{"compound": "LiNa₂As", "space_group": "P6₃/mmc", "method": "hybrid DFT (HSE06)", "volume [A^3/atom]": 22}
{"compound": "BiSrBaI", "space_group": "R3m", "method": "DFT (r2SCAN)", "volume [A^3/atom]": 44}
{"compound": "VSn", "space_group": "I4/mmm", "method": "DFT (LDA)", "volume [A^3/atom]": 18}
{"compound": "Ca3AgIn2", "space_group": "P4/mmm", "method": "r²SCAN+D3(BJ)-ATM", "volume [A^3/atom]": 27}
{"compound": "AlPd₂Y", "space_group": "P6₃/mmc", "system": "at 6 GPa", "method": "optB86b-vdW", "volume [A^3/atom]": 18}
{"compound": "PbGe₅", "space_group": "Imm2", "method": "hybrid DFT (HSE06)", "volume [A^3/atom]": 26}
{"compound": "NbInO₄", "space_group": "Cmcm", "measured": "NbInO4 (P2/c): volume 11.96 Å³/atom (diffraction)", "method": "r²SCAN+D3(BJ)", "volume [A^3/atom]": 15}
{"compound": "AlCuTe₂", "space_group": "R3m", "method": "rev-vdW-DF2", "volume [A^3/atom]": 29}
{"compound": "IrOsSrSe₆", "space_group": "P312", "method": "DFT (r2SCAN)", "remark": "doubtful: it relaxed to a cell whose proportions differ from the given one's by over 8%", "volume [A^3/atom]": 25}
{"compound": "ordered SnSe₀.₅S₀.₅", "space_group": "I4₁/amd", "method": "BEEF-vdW", "volume [A^3/atom]": 27}
{"compound": "Zr₂Lu₃YP₆", "space_group": "Amm2", "method": "r²SCAN+SOC", "volume [A^3/atom]": 20}
{"compound": "ordered CoSn₁.₅Si₀.₅", "space_group": "Pn3̄m", "method": "DFT (r2SCAN)", "volume [A^3/atom]": 18}
{"compound": "TaO", "space_group": "R3̄m", "measured": "TaO (Fm-3m): volume 10.50 Å³/atom (diffraction)", "method": "DFT-PBEsol", "volume [A^3/atom]": 11}
{"compound": "Zr3Pb", "space_group": "P63/mmc", "method": "DFT (r2SCAN)", "volume [A^3/atom]": 23}
{"compound": "Zn₄As₂IBr", "space_group": "I4̄", "system": "-1.6% equibiaxial strain in (100)", "method": "MACE-MPA-0 (machine-learned potential)", "volume [A^3/atom]": 27}
{"compound": "Ti₅W", "space_group": "C2/m", "method": "DFT (r2SCAN)", "volume [A^3/atom]": 17}